DFT results

1. ZnHg4S5 [I-4m2]: MACE-MPA-0 (machine-learned potential) (remark: without LO-TO splitting) highest zone-center phonon 257 cm⁻¹
2. Al5V2 [#127], uniaxial [100] strain of -1%: MACE-MPA-0 (machine-learned potential) volume 15.7 Å³ per atom
3. TaWAs4 [Cmmm]: PBE density of states within about 0.2 eV of the Fermi level 0.491 states/eV per atom
4. TaMgO3 [#221]: vdW-DF volume 13.0 Å³ per atom
5. Zn5CdO6 [#8], +1.2% (100) biaxial strain: LDA lattice constant a 16.77 Å, lattice constant b 3.263 Å, lattice constant c 5.693 Å, density 6.066 g/cm³, mean distance to the nearest neighbour 1.966 Å, shortest distance from O to its first shell of neighbours 1.921 Å
6. W2Se3Te [#44], ε_biax = -1.5% in the (010) plane, all other strains zero: PBE+D3(BJ) energy relative to the unstrained cell 6.698 meV/atom, mean in-plane stress, positive in tension -3.436 GPa
7. Ta2CrC3 [Immm], -1% biaxial strain in the (001) plane: MACE-MPA-0 (machine-learned potential) volume 10.2 Å³ per atom
8. NaMnF4 [P21/c]: r2SCAN largest spin moment on one atom 3.764 μB; vs observed: ordered moment 3.5 μB (for Mn, 4 K, neutron powder diffraction)
9. Ti2ZrBa3O9 [#25], applied [100]–[010] shear of +1.12%: PBE energy relative to the unstrained cell 0.552 meV/atom, shear stress 1.122 GPa
10. MgGeO3 [R-3], on the lattice of MgSiO3: revPBE+D3(BJ) calculated smallest direct gap 5.037 eV; vs observed: unstrained MgGeO3 (Pbca): optical gap 5.68 eV (polycrystal, 295 K, diffuse reflectance)
11. Nb5MoCN5 [#156], pressure: 8 GPa: LDA density of states within about 0.4 eV of the Fermi level 0.482 states/eV per atom
12. MgGeN2 [#166]: HSE06@PBE calculated band gap 3.61 eV; vs observed: MgGeN2 (Pna21): band gap 4.28 eV (film, optical transmittance)
13. MgCdTe2 [R3m], +1.5% biaxial strain in the (0001) plane: LDA volume 33.2 Å³ per atom
14. TaMoC2 [P4/mmm], on the lattice of ZrTaC2: r2SCAN bulk modulus 209 GPa
15. TaS2, two-dimensional structure: SevenNet-l3i5 (machine-learned potential) (remark: without LO-TO splitting) highest zone-center phonon 349 cm⁻¹
16. AlInCu2O4 [#12]: HSE06 calculated smallest direct gap 2.643 eV